trigonal Ge2Sr was studied in HSE06+D3, where its enthalpy of formation equals -0.60 eV atom⁻¹.

O6RbTe2Y (Pnma) was studied in r2SCAN+D3, where its enthalpy of formation equals -2.07 eV atom⁻¹.

Within PBE+D3, BLi2Pd3 (P4332) is found to have an enthalpy of formation of -0.47 eV atom⁻¹.

Within BLYP, B33 NiZr is found to have an enthalpy of formation of -0.54 eV atom⁻¹. In experiments on it, the formation enthalpy is -0.5234 eV/atom (298 K, direct synthesis calorimetry).

IrSn2 (Fm-3m) was studied in r2SCAN, where its enthalpy of formation equals -0.30 eV atom⁻¹.

CSnZr2 MAX phase (P63/mmc) was studied in B3LYP, where its enthalpy of formation equals -0.79 eV atom⁻¹.

AlB2-type B2Nb (P6/mmm) was studied in optB88-vdW, where its enthalpy of formation equals -0.68 eV atom⁻¹. As measured, it has a formation enthalpy of -246.9 kJ/mol (hexagonal).

Within HSE06+D3, HfGeO4 (I41/a) is found to have an enthalpy of formation of -2.76 eV atom⁻¹.

Within BEEF-vdW, ScNi2 (Fd-3m) is found to have an enthalpy of formation of -0.52 eV atom⁻¹. When it is measured, the formation enthalpy is -0.4457 eV/atom (powder, direct synthesis calorimetry).

tetragonal AgInS2 was studied in revPBE, where its enthalpy of formation equals -0.42 eV atom⁻¹.

filled skutterudite LaP12Ru4 was studied in HSE06+D3, where its enthalpy of formation equals -0.95 eV atom⁻¹.

O5Sb2 (C2/c) was studied in r2SCAN, where its enthalpy of formation equals -1.40 eV atom⁻¹. In the lab, it shows a formation enthalpy of -971.9 kJ/mol (298 K).

Within MS2, Ca3LiO6Os (R-3c) is found to have an enthalpy of formation of -2.33 eV atom⁻¹.

Within r2SCAN+D4, D023 Al3Hf is found to have an enthalpy of formation of -0.44 eV atom⁻¹. In experiments on it, the formation enthalpy is -148 kJ/mol (powder, 300 K, high-temperature direct drop calorimetry).

double perovskite La2MgO6Ti was studied in PBE+D3, where its enthalpy of formation equals -3.35 eV atom⁻¹.

Within revPBE, D024 HfPd3 (P63/mmc) is found to have an enthalpy of formation of -0.85 eV atom⁻¹. In experiments on it, the formation enthalpy is -354 kJ/mol.